InS, 2D slab, ε_biax = +1% in plane by r2SCAN → harmonic mean of the directional hole effective masses 0.518 m0
alpha-AgF2 [Pbca, #61], uniaxial strain ε = -3% along [100] by rev-vdW-DF2 → DOS near EF (about ±0.4 eV) 0.577 states/eV per atom, energy difference ΔE with respect to the unstrained lattice 1.470 meV/atom, σ_uniaxial (tensile > 0) -1.006 GPa
Sn3STe2 [P-3m1], +2% uniaxial strain along [0001] by PBEsol → a 4.300 Å, cell length c 10.70 Å, density 6.233 g/cm3, average nearest-neighbor distance ⟨dNN⟩ 3.024 Å, minimum first-shell distance around Sn 2.915 Å, maximum distance from Sn to its first-shell neighbors 3.136 Å
monoclinic Ag [C2/m, #12] by PET-OMat-S (machine-learned potential) → average volume per atom 17.9 Å³/atom [measured: Ag (Fm-3m): volume = 17.06 Å³/atom (diffraction)]
cubic Na2MnF6 [Fm-3m, #225] by PBE → net spin moment 0.33 μB per atom
cubic Si4Ge3C [P-43m, #215], -1.5% (001) biaxial strain by GFN1-xTB (tight binding) → density of states at the Fermi energy 0.119 states/eV per atom, energy difference ΔE with respect to the unstrained lattice 3.965 meV/atom, mean in-plane stress σ∥ (positive = tensile) -2.168 GPa
BiPd [Cmc21], +0.5% uniaxial strain along [100] by WC → DOS near EF (about ±0.4 eV) 0.473 states/eV per atom
NaSnClBr2 [P4/mmm] by PBEsol (remark: doubtful: the gap is so narrow that the bands may be crossed or inverted) → theoretical band gap 0.14 eV
Pt3TeSSe4, 2D slab by PBEsol (remark: doubtful) → ionization potential 5.66 eV
monoclinic YIn2Al2N5 [Cm, #8], uniaxial strain ε = +2% along [010] by PBE (remark: doubtful) → harmonic mean of the directional hole effective masses 2.604 m0
trigonal MoSi4C5 [P3m1, #156] by PBE → theoretical band gap 0.00 eV
BiSbSTe2, sheet by PBE → softest optical mode frequency at q = 0 (negative if unstable) 38.81 cm-1
WO3 [Pm-3m], -1% biaxial strain in the (001) plane by AM05 → softest optical mode frequency at q = 0 (negative if unstable) -305.4 cm-1
cubic perovskite CaMoO3 [Pm-3m, #221], constrained to the SrMoO3 lattice by PBEsol+U → DOS near EF (about ±0.2 eV) 0.364 states/eV per atom
Sm2MnRhO6 [P21/c] by PBE+U (remark: 4f levels left out) → theoretical gap between occupied and unoccupied bands at the sampled k-points (may overestimate the band gap, reported as 0 below 0.1 eV) 0.47 eV
Mg3CdN2I2 [Cmm2], +1.6% uniaxial strain along [010] by PBEsol → average volume per atom 22.2 Å³/atom
NbO2, sheet by PBE → workfunction 7.01 eV
antifluorite Li6CoO4 by PBE → E_form -1.67 eV atom⁻¹
orthorhombic HfTa3CN3 [Amm2, #38] by PBEsol → DOS near EF (about ±0.2 eV) 0.289 states/eV per atom
trigonal KInBr2 [P-3m1, #164] by PBEsol → E_form -1.25 eV atom⁻¹
rock-salt ScN, -3.6% [110] uniaxial strain, lateral dimensions fixed by RPBE → DOS near EF (about ±0.2 eV) 0.022 states/eV per atom, energy difference ΔE with respect to the unstrained lattice 20.49 meV/atom, σ_uniaxial (tensile > 0) -15.68 GPa
monoclinic K6Ni2O5 [C2/m, #12] by PBE+U → highest spin moment of any atom 1.600 μ_B
trigonal ordered Mg0.25Cd0.25Zn0.5S [P3m1, #156], +1% (0001) biaxial strain by PBEsol → energy difference ΔE with respect to the unstrained lattice 1.524 meV/atom, mean in-plane stress σ∥ (positive = tensile) 1.130 GPa
trigonal TiSi7C8 [P3m1, #156] by LDA → CBM effective mass 1.19 m0